DFT results

chalcopyrite-type CuPN2 by HSEsol -> volume per atom 9.4 A^3/atom
Na4SiSe4 in P-43n, cubic by r2SCANh -> volume per atom 24.6 A^3/atom [observed: Na4SiSe4 (Pnma): volume = 25.83 Å³/atom (294 K, diffraction)]
1T-MnSe2 in P-3m1 by r2SCAN+rVV10 -> volume per atom 20.8 A^3/atom [observed: MnSe2 (Pa-3): volume = 22.02 Å³/atom (diffraction)]
BaHfS3 in Pnma by PBE -> volume per atom 24.9 A^3/atom